* CsVCl6 (No. 216): SevenNet-0 (machine-learned potential) lowest optical phonon frequency at Γ (imaginary shown as negative) 37.54 cm^-1
* C18Br6 (No. 43): vdW-DF2 cell volume per atom 20.6 Å³ per atom [measured: volume = 19.28 Å³/atom (150 K, diffraction)]
* HfTiCr4 (No. 51), uniaxially strained by -1.5% along [100]: r²SCAN+rVV10 cell volume per atom 13.8 Å³ per atom
* Cs2Sr2PAs (No. 99): PBEsol single-crystal elastic constant C33 34.88 GPa, single-crystal elastic constant C44 4.25 GPa, VRH Poisson's ratio 0.309, longitudinal sound velocity vl (polycrystalline) 2.824 km/s, aggregate shear-wave velocity VS 1.483 km/s, θD from the mean sound velocity 146.0 K
* D022 Mn3Ga: PBEsol (remark: not the ground state) magnetic moment per atom 1.16 μB per atom [measured: saturation moment per atom = 0.1 μB (D0_22)]
* YLuTi2O6 (P-3m1): PBEsol cell volume per atom 12.3 Å³ per atom
* MgAlGaHfO6 (R3): PBEsol (remark: doubtful) hole eff. mass (directional harmonic avg.) 2.674 m0
* AlGa4NP4 (No. 160), -4.5% equibiaxial strain in (0001), other strain components zero: rMS-RPBEl energy relative to the unstrained structure 56.65 meV/atom, average in-plane stress (σxx + σyy)/2 (tensile > 0) -11.77 GPa